Computed values

At the r2SCAN+SOC level, HfZr2Ta3N6 (Pmm2) (+0.5% biaxial strain in the (010) plane) shows a theoretical band gap of 0.00 eV.
According to rigid-ion Morse (force field), Ruddlesden-Popper barium orthostannate ((110) in-plane biaxial strain of +3%) has a volume of 17.1 Å³ per atom. As measured, unstrained Ba2SnO4 (I4/mmm) has a volume of 16.17 Å³/atom (diffraction).
According to PBE+U, K2LiSb (Cmcm) has a hole mass (harmonic mean over directions) of 1.515 m_e, a shear modulus (Hill average) of 8.21 GPa, a Young's modulus (Hill average) of 20.69 GPa, a Poisson's ratio (Hill average) of 0.261 and a longitudinal speed of sound in a polycrystal of 3.273 km/s.
At the PBEsol level, Mg5CdO6 (Cmmm) (at the lattice parameters of Mg5ZnO6) shows a mean distance to the nearest neighbour of 2.059 Å and a mean distance from the Cd site to its 6 nearest neighbours of 2.157 Å.